| Compound | Space group | Case | experimental value | Theory | Remark | Result |
|---|---|---|---|---|---|---|
| LaPdHg2 | Cmcm | - | - | PBE | - | formation energy from the elements -0.61 eV/atom |
| LaPdO3 | R-3c | - | - | PBEsol | - | magnetization M 0.00 μB per atom |
| Mn4FeRh | Cmmm | - | - | r²SCAN | - | mass density 7.72 g/cc; ΔE vs. competing phases 71 meV per atom; cohesive energy per atom 3.99 eV/atom; Fermi-level density of states 0.60 per eV per atom |
| La2WO6 | P-3m1 | - | La2WO6 (phase not stated): formation enthalpy -2807 kJ/mol | PBE | - | formation energy from the elements -2.88 eV/atom |
| Ta4BeB | P4/nbm | - | - | r²SCAN | - | formation energy from the elements -0.40 eV/atom |
| Rb2Li3AlO4 | Ibam | - | - | r²SCAN | - | atomic volume 13.2 Å³ per atom |
| PbHgF3 | C2/m | - | - | HSE06 | - | calculated minimum direct band gap 3.97 eV; mass density 8.55 g/cc; ΔE vs. competing phases 51 meV per atom |
| RbYbLuF6 | I4mm | - | - | r²SCAN | - | calculated bandgap energy 0.00 eV |
| ZrP2S6 | P4_2/m | - | - | PBE | - | atomic volume 25.3 Å³ per atom |
| NaNiFeO3 | P3m1 | - | - | r²SCAN | - | formation energy from the elements -1.50 eV/atom |
| K2FeCuSb2 | P-4m2 | - | - | r²SCAN | - | highest magnetic moment on any atom 3.26 μ_B; saturation magnetization 0.00 T; magnetic energy difference ΔE = E_other − E_FM (lowest-energy other order) -272.5 meV per magnetic atom |
| Ca2RuRhIn2 | P21/m | no spin | - | r²SCAN | - | mass density 6.50 g/cc; cohesive energy per atom 3.82 eV/atom; Fermi-level density of states 0.39 per eV per atom |
| Na3Li(O2)2 | P-6m2 | - | - | r²SCAN | - | atomic volume 11.3 Å³ per atom |
| KAuI4 | I4/mcm | - | KAuI4 (P21/c): volume 38.89 Å³/atom (diffraction) | HSE06 | - | atomic volume 44.2 Å³ per atom |
| titanium trichloride (TiCl3) | C2/c | bands: r2scan | - | r²SCAN | - | frontier d-electron bandwidth W 1.07 eV; t_max (frontier d bands) 0.160 eV; on-site energy spread within the frontier d manifold 0.15 eV |
| KMg(CO3)(HCO3)·H2O | P2_1/c | - | - | PBE0 | - | magnetization M 0.00 μB per atom |
| MgI2 | Fd-3m | - | - | a fit to the RPA's screening (on r²SCAN's bands) | - | range-separation parameter 1.17 Å⁻¹ |
| iron(III) fluoride (FeF3) | R3 | - | FeF3 (R-3c): formation enthalpy -1020 kJ/mol, or -2.63 eV/atom | r²SCAN+U | - | formation energy from the elements -2.60 eV/atom |
| YBiTeI | R-3m | - | - | r²SCAN+rVV10 | - | magnetization M 0.00 μB per atom |
| Na2Mg3C9Cl8 | P-3m1 | - | - | r²SCAN+rVV10 | - | G-modulus 30 GPa; modulus of elasticity in tension 77 GPa |
| NaMg4Sb3 | R-3m | no spin | - | r²SCAN+rVV10 | - | calculated bandgap energy 0.99 eV |
| triclinic ruthenium tetraphosphide | - | - | density 4.84 g/cm³ (h (triclinic), 298 K, X-ray density) | r²SCAN+rVV10 | - | mass density 4.82 g/cc; ΔE vs. competing phases -47 meV per atom; cohesive energy per atom 4.71 eV/atom |
| Tm3Co4Ni3B2 | R3m | - | - | PBE | 4f moments left out | magnetization M 0.07 μB per atom |
| NiTeO4 | I4_1md | - | - | r²SCAN+U | - | atomic volume 10.9 Å³ per atom |
| Li6CuFe2O10 | P-1 | - | - | r²SCAN+U | - | atomic volume 8.8 Å³ per atom |
| MnCoSb2 | P-3m1 | - | - | r²SCAN | - | atomic volume 19.0 Å³ per atom |
| SrYb | Fd-3m | - | - | r²SCAN | - | mass density 4.85 g/cc; cohesive energy per atom 1.81 eV/atom; Fermi-level density of states 1.04 per eV per atom |
| BaNiIn2 | Cmcm | - | - | r²SCAN | - | magnetization M 0.00 μB per atom |
| KMgSn | P4/nmm | - | - | r²SCAN | - | bulk modulus B_0 20 GPa |
| TiVMn | Imma | - | - | r²SCAN | - | formation energy from the elements -0.14 eV/atom |
| TbVO4 | I41/amd | - | - | PBE | 4f moments left out | magnetization M 0.00 μB per atom |
| CoNiP | Pnma | - | - | r²SCAN | - | formation energy from the elements -0.44 eV/atom |